DFT results

According to r2SCAN+rVV10, Ba2HfS4 [Pnma, #62] has an electron mass (along a) of 0.55 m_e, an electron mass (along c) of 0.57 m_e and an electron mass (along b) of 0.61 m_e.
According to r2SCAN meta-GGA, Rb2NbF6 [P-3m1, #164] has an electron mass (in the ab plane) of 24 m_e.
According to r2SCAN+rVV10, Rb2Hg3Se4 [Ibam, #72] has an electron mass (along c) of 0.16 m_e, an electron mass (along a) of 0.25 m_e and an electron mass (along b) of 0.31 m_e.
At the r2SCAN+U level, CrVO3 [P1] shows an electron mass (at 17° from the normal to the ac plane) of 4.4 m_e and an electron mass (at 4° from a) of 13 m_e.
At the r2SCAN meta-GGA level, RbLi(NO3)2 [C2/c, #15] shows an electron mass (along b) of 2.8 m_e, an electron mass (at 21° from [101]) of 3.0 m_e and an electron mass (at 4° from [10−1]) of 9.3 m_e.
According to r2SCAN+rVV10, NaLa6OsI12 [R-3, #148] has an electron mass (in the ab plane) of 25 m_e.
According to r2SCAN meta-GGA, Li4AsF [Cmc2_1, #36] has an electron mass (along c) of 0.39 m_e, an electron mass (along a) of 0.47 m_e and an electron mass (along b) of 1.2 m_e.
At the r2SCAN meta-GGA level, FeSeS [P2/m, #10] shows an electron mass (at 5° from [101]) of 1.5 m_e, an electron mass (along b) of 2.7 m_e and an electron mass (at 16° from [10−1]) of 5.5 m_e.
According to r2SCAN meta-GGA, YBiO3 [C2/m, #12] has an electron mass (at 2° from c) of 0.49 m_e, an electron mass (along b) of 0.81 m_e and an electron mass (at 2° from the normal to the bc plane) of 1.6 m_e.
At the r2SCAN meta-GGA level, Li2Cu5Si4O14 [P-1, #2] shows an electron mass (at 23° from the normal to the bc plane) of 9.5 m_e.
According to r2SCAN meta-GGA, tungsten bronze K2YNb5O15 has an electron mass (in the ab plane) of 3.0 m_e and an electron mass (along c) of 0.48 m_e.
According to r2SCAN+rVV10, Rb2SiSe2S [C2/m, #12] has an electron mass (at 16° from [101]) of 0.68 m_e, an electron mass (along b) of 0.85 m_e and an electron mass (at 6° from [10−1]) of 2.4 m_e.
According to r2SCAN+rVV10, TiOCl3 [P2_1, #4] has an electron mass (along a) of 1.1 m_e and an electron mass (along b) of 10 m_e.
According to r2SCAN+rVV10, Y2OI3 [C2/m, #12] has an electron mass (along b) of 0.93 m_e, an electron mass (at 2° from [10−1]) of 0.95 m_e and an electron mass (at 22° from the normal to the ab plane) of 2.4 m_e.
According to r2SCAN+U, W(PO4)F [C2/c, #15] has an electron mass (along b) of 2.3 m_e, an electron mass (along a) of 3.6 m_e and an electron mass (normal to the ab plane) of 14 m_e.
According to r2SCAN+rVV10, C16H16Br2O4S2 [C2/c, #15] has an electron mass (along b) of 5.3 m_e, an electron mass (at 5° from [101]) of 10 m_e and an electron mass (at 12° from [10−1]) of 49 m_e.
According to r2SCAN+U, CaTi4O8 [P-1, #2] has an electron mass (along b) of 0.92 m_e, an electron mass (at 8° from the normal to the ab plane) of 4.7 m_e and an electron mass (at 10° from the normal to the bc plane) of 11 m_e.
At the r2SCAN+rVV10 level, indium selenoiodide [P3m1, #156] shows an electron mass (in the ab plane) of 0.36 m_e and an electron mass (along c) of 0.90 m_e.
According to r2SCAN+rVV10, C15H15FN4O2S2 [P-1, #2] has an electron mass (along [1−10]) of 2.6 m_e.
At the r2SCAN meta-GGA level, Gd(SeO4)Cl [C2/m, #12] shows an electron mass (along b) of 3.3 m_e, an electron mass (along c) of 4.8 m_e and an electron mass (normal to the bc plane) of 20 m_e.
According to r2SCAN+rVV10, C7H4AgNO2S2 [P2_1/c, #14] has an electron mass (along b) of 1.3 m_e, an electron mass (at 12° from the normal to the bc plane) of 2.8 m_e and an electron mass (at 12° from c) of 6.3 m_e.
According to r2SCAN meta-GGA, SrLa2TeO7 [P21/c] has an electron mass (at 3° from the normal to the bc plane) of 0.92 m_e and an electron mass (across that direction) of 0.64 m_e.
According to r2SCAN+rVV10, KBaYBr6 [P-31c, #163] has an electron mass (in the ab plane) of 2.5 m_e and an electron mass (along c) of 13 m_e.
At the r2SCAN+rVV10 level, ZrS2IBr [P-1, #2] shows an electron mass (at 14° from [1−1−1]) of 2.1 m_e, an electron mass (at 18° from [1−11]) of 3.2 m_e and an electron mass (at 9° from [11−1]) of 13 m_e.
According to r2SCAN+rVV10, Rb2NpPu2S6 [C2/m, #12] has an electron mass (along a) of 4.1 m_e and an electron mass (along b) of 5.1 m_e.
At the r2SCAN+rVV10 level, Tl3YI6 [C2, #5] shows an electron mass (along b) of 0.58 m_e, an electron mass (at 8° from [10−1]) of 0.62 m_e and an electron mass (at 11° from [101]) of 0.75 m_e.
At the r2SCAN+rVV10 level, wurtzite indium phosphide shows an electron mass (in the ab plane) of 0.098 m_e and an electron mass (along c) of 0.081 m_e. As measured, InP (P63mc) has an electron mass of 0.093 m_e (nanostructure, in the basal plane, magneto-photoluminescence up to 29 T) and an electron mass of 0.078 m_e (nanostructure, along c, magneto-photoluminescence up to 29 T).
At the r2SCAN+rVV10 level, LiPaI4 [C2/m, #12] shows an electron mass (along c) of 0.74 m_e, an electron mass (along b) of 1.7 m_e and an electron mass (normal to the bc plane) of 42 m_e.
According to r2SCAN+U, Tl3UCl7 [P1] has an electron mass (at 8° from [1−10]) of 17 m_e and an electron mass (at 6° from c) of 29 m_e.
At the r2SCAN meta-GGA level, Ca4ZnO5 [I4, #79] shows an electron mass (in the ab plane) of 0.45 m_e and an electron mass (along c) of 0.46 m_e.
According to r2SCAN meta-GGA, Y5O4F7 [C2] has an electron mass (at 11° from the normal to the ab plane) of 1.9 m_e, an electron mass (along b) of 1.9 m_e and an electron mass (at 11° from a) of 2.9 m_e.
According to r2SCAN meta-GGA, RbNaBi2O4 [C2, #5] has an electron mass (along b) of 0.54 m_e, an electron mass (at 8° from [10−1]) of 0.56 m_e and an electron mass (at 11° from [101]) of 1.1 m_e.